Calculated properties

compound & symmetry & system & method & remark & result & experimental value \\
\hline
CrAl4 & I4/m & - & PBEsol+DMFT & - & computed band-gap energy 0.00 eV & - \\
NaZnP & P-6m2 & - & r2SCAN0+SOC & - & computed band-gap energy 1.95 eV & - \\
L12 PdCu3 & Pm-3m & -1% uniaxial strain along [001] & mBEEF & - & computed band-gap energy 0.00 eV & unstrained PdCu3 (Fm-3m): band gap 0 eV (a metal, no gap) \\
orthorhombic Ga2 Hf1 & Cmcm, no. 63 & - & RPA@r2SCAN & - & formation energy -0.38 eV atom⁻¹ & - \\
hexagonal aluminum & P6/mmm, no. 191 & - & r²SCAN & - & elastic constant C44 -3.94 GPa & - \\
orthorhombic Ga2 Se1 Si1 & Aem2, no. 39 & - & GGA-PBEsol & - & Voigt–Reuss–Hill shear modulus 32.34 GPa; Young's modulus (Voigt–Reuss–Hill average) 82.66 GPa; highest Gamma-point phonon wavenumber of the calculated cell 413.8 cm-1; energy per atom referenced to the I-42d atomic arrangement 21.99 meV per atom; ν_VRH 0.278; polycrystalline P-wave velocity 4.901 km s⁻¹ & - \\
HgCdZn2TeSe3 & Pm & - & DFT-LDA & doubtful: it includes the strain energy of another functional's geometry & formation energy -0.34 eV atom⁻¹ & - \\
wolframite-type NiMoO4 & P2/c & +1.6% uniaxial strain along [010], other dimensions held & r²SCAN & - & maximum site-projected spin moment 1.648 μ_B; strain-induced change in total energy 1.820 meV per atom; axial stress under uniaxial loading (tensile positive) 3.854 GPa & unstrained NiMoO4 (C2/m): ordered moment 1.62 μB (for Ni, 1.5 K, neutron powder diffraction) \\
tetragonal Al1 Ni9 Sn2 & I4/mmm, no. 139 & I4/mmm ordering, 67% unlike pairs & PET-OMat-S (machine-learned potential) & - & V/N 12.4 A^3/atom & - \\
tetragonal Au4 Hf1 & I4/mmm, no. 139 & - & SevenNet-l3i5 (machine-learned potential) & - & formation energy -0.32 eV atom⁻¹ & - \\
BrI & Cmcm & -3% biaxial strain in the (001) plane, other dimensions held & rSCAN & - & conduction-band effective mass 0.74 m_0 & - \\
monoclinic Rh7 Sn3 & C2/m, no. 12 & uniaxial [010] strain of -3% & r²SCAN & - & density of states within about 0.2 eV of the Fermi energy 0.585 states/eV per atom; strain-induced change in total energy 7.843 meV per atom; axial stress under uniaxial loading (tensile positive) -5.184 GPa & - \\
cubic Ga2 N1 Sc6 & Fm-3m, no. 225 & - & HSE & - & V/N 18.9 A^3/atom & - \\
trigonal Ir1 O6 Rh1 Sr1 & P-31m, no. 162 & - & GGA-PBEsol & - & magnetic moment per atom 0.08 μ_B/atom & - \\
trigonal Co1 Cu1 Ni2 Sn4 & P-3m1, no. 164 & - & MACE-MPA-0 (machine-learned potential) & - & Voigt–Reuss–Hill shear modulus 39.44 GPa; Young's modulus (Voigt–Reuss–Hill average) 104.7 GPa; elastic constant C11 142.1 GPa; elastic constant C12 90.41 GPa; elastic constant C13 72.68 GPa; elastic constant C33 153.4 GPa & - \\
KVCl6 & F-43m & -1% uniaxial strain along [111] & HSE & - & computed direct band gap 2.001 eV; strain-induced change in total energy 0.098 meV per atom; axial stress under uniaxial loading (tensile positive) -0.088 GPa & - \\